{"compound": "Cu", "system": "+5.4% shear strain between [001] and [110]", "method": "GFN1-xTB (tight binding)", "strain energy Es [meV atom⁻¹]": 4.051, "stress in shear [GPa]": 1.606}
{"compound": "InY2S", "space_group": "R-3m, No. 166", "method": "optB88-vdW", "calculated bandgap energy [eV]": 0.00}
{"compound": "MoHfSi2C4", "space_group": "P3m1, No. 156", "system": "-2% biaxial strain in the (0001) plane", "method": "SevenNet-l3i5 (machine-learned potential)", "lowest zone-center optical phonon frequency (negative if imaginary) [cm-1]": 51.44}
{"compound": "HfPt2Ga", "space_group": "P63/mmc", "system": "+0.75% biaxial strain in the (11-20) plane", "method": "hybrid DFT (HSE06)", "remark": "without LO-TO splitting", "ω_max(Γ) [cm-1]": 227}
{"compound": "Sn3Fe4", "space_group": "I4/mmm, No. 139", "method": "DFT (r2SCAN)", "remark": "without LO-TO splitting", "ω_max(Γ) [cm-1]": 240}
{"compound": "MnNaSb", "space_group": "P4/nmm, No. 129", "system": "-1.5% uniaxial strain along [100], other dimensions held", "method": "DFT-LDA", "maximum site-projected spin moment [Bohr magnetons]": 4.476, "experimental value": "unstrained MnNaSb (PbFCl type, P4/nmm): ordered moment = 4.08 μB (for Mn, extrapolated to 0 K)"}
{"compound": "anatase (TiO2)", "system": "+4.5% shear strain between [001] and [100]", "method": "GFN1-xTB (tight binding)", "calculated bandgap energy [eV]": 1.75, "experimental value": "unstrained TiO2 (anatase, I41/amd): band gap = 3.2 eV"}
{"compound": "Ga5P4Sb", "space_group": "Cm", "method": "HLE17", "conduction-band effective mass [m₀]": 0.10}
{"compound": "Al6N2P3As", "space_group": "P3m1, No. 156", "method": "DFT (r2SCAN)", "lowest zone-center optical phonon frequency (negative if imaginary) [cm-1]": 55.48}
{"compound": "Al2SrTe4", "space_group": "I422, No. 97", "method": "PET-OMAD-S (machine-learned potential)", "volume [A^3/atom]": 31.9}
{"compound": "Sn2GeSiAs4", "space_group": "I-42m", "method": "BEEF-vdW", "formation energy from the elements [eV per atom]": 0.16}
{"compound": "Li4PoTe", "space_group": "P4/mmm, No. 123", "method": "DFT (PBEsol)", "highest phonon frequency at q = 0 for the cell used in the calculation [cm-1]": 388.4, "energy of mixing ΔE_mix (reference states: Li2Po and Li2Te, both in space group Fm-3m) [meV atom⁻¹]": 2.120}
{"compound": "YTiAl", "space_group": "P4/nmm", "method": "hybrid DFT (HSE06)", "formation energy from the elements [eV per atom]": -0.27}
{"compound": "PbCuAgSiTe4", "space_group": "I-4, No. 82", "method": "HSEsol", "calculated direct band gap [eV]": 1.586, "hole eff. mass (directional harmonic avg.) [m₀]": 0.309}
{"compound": "InPt2Sr2Si", "space_group": "P4mm, No. 99", "method": "r2SCAN+SOC", "average DOS within approximately ±0.2 eV of the Fermi level [states/eV per atom]": 0.630}
{"compound": "Zn3AuPt2", "space_group": "P4/mmm, No. 123", "system": "at 3 GPa", "method": "MACE-MPA-0 (machine-learned potential)", "lowest zone-center optical phonon frequency (negative if imaginary) [cm-1]": 48.63}
{"compound": "KAuS2", "space_group": "P4/mbm", "method": "SCAN", "calculated direct band gap [eV]": 1.800}
{"compound": "TiHf2Se4Te2", "space_group": "C2/m, No. 12", "method": "vdW-DF3-opt2", "formation energy from the elements [eV per atom]": -1.09}
{"compound": "In7P3Bi2Sb2", "space_group": "R3m, No. 160", "method": "DFT (PBEsol)", "formation energy from the elements [eV per atom]": -0.03}
{"compound": "Ga3B4P7", "space_group": "I-4m2, No. 119", "system": "-3% biaxial strain in the (100) plane", "method": "DFT (r2SCAN)", "remark": "without LO-TO splitting", "ω_max(Γ) [cm-1]": 739}
{"compound": "BiYNa2O4", "space_group": "P2/m, No. 10", "system": "at 7.5 GPa", "method": "DFT (PBEsol)", "remark": "without LO-TO splitting", "ω_max(Γ) [cm-1]": 498}
{"compound": "LaI3", "space_group": "Cmcm", "method": "vdW-DF3-opt2", "volume [A^3/atom]": 38.6}
{"compound": "Ga2InPAs2", "space_group": "Cm, No. 8", "method": "DFT (PBEsol)", "volume [A^3/atom]": 23.5}
{"compound": "BiSb3S6", "space_group": "Pm, No. 6", "method": "rVV10", "conduction-band effective mass [m₀]": 0.21}
{"compound": "Na2GeBr3Cl", "space_group": "Amm2", "method": "HISS", "remark": "doubtful: the cell and its end members may not have kept one structure", "energy of mixing ΔE_mix (reference states: Na2GeBr4 and Na2GeCl4, both in space group Cmmm) [meV atom⁻¹]": 6.320}
{"compound": "trigonal BaSi2", "space_group": "P-3m1, No. 164", "method": "hybrid DFT (HSE06)", "volume [A^3/atom]": 25.4, "experimental value": "volume = 25.20 Å³/atom (diffraction)"}
{"compound": "AuSrBaP", "space_group": "F-43m, No. 216", "method": "MACE-MPA-0 (machine-learned potential)", "formation energy from the elements [eV per atom]": -0.87}
{"compound": "Zr2FeLiO6", "space_group": "R3, No. 146", "method": "DFT (r2SCAN)", "lowest zone-center optical phonon frequency (negative if imaginary) [cm-1]": 161.8}
{"compound": "In3AsSb2", "space_group": "I-4m2, No. 119", "method": "vdW-DF-cx", "remark": "doubtful: it includes the strain energy of another functional's geometry", "formation energy from the elements [eV per atom]": -0.10}
{"compound": "CaS2", "space_group": "Immm", "method": "hybrid DFT (HSE06)", "volume [A^3/atom]": 23.5}
{"compound": "InCuZr", "space_group": "F-43m, No. 216", "system": "on the lattice of ZrAuIn", "method": "SCAN", "remark": "doubtful: the gap is so narrow that the bands may be crossed or inverted", "calculated bandgap energy [eV]": 0.04}
{"compound": "NbAuAl", "space_group": "P-6m2", "method": "GAM", "basal-plane ρλ [10⁻¹⁶ Ω m²]": 13.56, "ρ0 × λ (∥ c) [10⁻¹⁶ Ω m²]": 17.88}